{"compound": "AgCuN", "space_group": "P-6m2", "method": "DFT-PBEsol", "average volume per atom [Å3/atom]": 13.2}
{"compound": "AlB5As6", "space_group": "P-62m", "method": "GFN1-xTB (tight binding)", "average volume per atom [Å3/atom]": 17.5}
{"compound": "SiGe", "space_group": "R3m", "system": "biaxial ε∥ = -0.5%, (0001) plane", "method": "DFT-PBEsol", "average volume per atom [Å3/atom]": 21.1}
{"compound": "AlCdInO4", "space_group": "R3m", "method": "DFT (r2SCAN)", "average volume per atom [Å3/atom]": 12.2}
{"compound": "CsP2BiSe6", "space_group": "P21", "method": "PET-OMat-S (machine-learned potential)", "average volume per atom [Å3/atom]": 32.2}
{"compound": "CsVBr3", "space_group": "P63/mmc", "system": "biaxial ε∥ = +3%, (0001) plane", "method": "DFT-PBEsol", "average volume per atom [Å3/atom]": 32.4, "experiment": "unstrained CsVBr3 (P63/mmc): volume = 31.36 Å³/atom (diffraction)"}
{"compound": "Cd4HfSnO8", "space_group": "P2/m", "system": "at 5 GPa", "method": "SevenNet-l3i5 (machine-learned potential)", "average volume per atom [Å3/atom]": 12.9}
{"compound": "PbS", "space_group": "P63/mmc", "method": "DFT-PBE", "average volume per atom [Å3/atom]": 33.6, "experiment": "PbS (Fm-3m): volume = 25.86 Å³/atom (120 K, diffraction)"}
{"compound": "VMoS4", "space_group": "P21/c", "system": "at 5 GPa", "method": "DFT-PBE", "average volume per atom [Å3/atom]": 16.5}
{"compound": "PtAgCuAl", "space_group": "Pmmm", "system": "biaxial ε∥ = +2%, (001) plane", "method": "PET-MAD-S 1.6 (machine-learned potential)", "average volume per atom [Å3/atom]": 14.7}
{"compound": "Ca6Y2Co4O15", "space_group": "C2", "method": "PBE+U", "average volume per atom [Å3/atom]": 14.1}
{"compound": "TiIr2NiSi4", "space_group": "Pm", "method": "DFT-PBEsol", "average volume per atom [Å3/atom]": 13.7}
{"compound": "Cu2TlTe2", "space_group": "I4/mmm", "system": "biaxial ε∥ = -0.5%, (001) plane", "method": "PET-MAD-S 1.6 (machine-learned potential)", "average volume per atom [Å3/atom]": 24.7}
{"compound": "Fe2CoNi", "space_group": "P2/m", "system": "-2.4% biaxial strain in the (100) plane", "method": "EAM (force field)", "average volume per atom [Å3/atom]": 11.0}
{"compound": "rhombohedral MoS2", "system": "biaxial ε∥ = +0.75%, (0001) plane", "method": "PBE+D3(BJ)", "average volume per atom [Å3/atom]": 17.4, "experiment": "unstrained MoS2 (R3m): volume = 17.61 Å³/atom (diffraction)"}
{"compound": "La5LuO9", "space_group": "Cm", "method": "DFT (r2SCAN)", "average volume per atom [Å3/atom]": 15.9}
{"compound": "ScGaGeSiO7", "space_group": "P1", "method": "DFT (r2SCAN)", "average volume per atom [Å3/atom]": 11.3}
{"compound": "Dy5NiPb3", "space_group": "P63/mcm", "method": "DFT-PBE", "average volume per atom [Å3/atom]": 27.1}
{"compound": "SiSe2", "space_group": "Ibam", "system": "biaxial ε∥ = -0.75%, (100) plane", "method": "DFT (LDA)", "average volume per atom [Å3/atom]": 26.1, "experiment": "unstrained SiSe2 (Ibam): volume = 28.28 Å³/atom (diffraction)"}
{"compound": "Sn2PbS3", "space_group": "P-3m1", "method": "DFT-PBEsol", "average volume per atom [Å3/atom]": 24.3}
{"compound": "B20 CoGe", "space_group": "P213", "method": "DFT-PBEsol", "average volume per atom [Å3/atom]": 11.9}
{"compound": "Ta2MoCd", "space_group": "Fm-3m", "method": "DFT (r2SCAN)", "average volume per atom [Å3/atom]": 17.7}
{"compound": "TaNb3N4", "space_group": "P-6m2", "system": "+0.8% uniaxial deformation along [11-20]", "method": "DFT-PBE", "average volume per atom [Å3/atom]": 10.8}
{"compound": "Ta3Sn", "space_group": "Pm-3n", "method": "MACE-MPA-0 (machine-learned potential)", "average volume per atom [Å3/atom]": 18.6, "experiment": "volume = 18.36 Å³/atom (diffraction)"}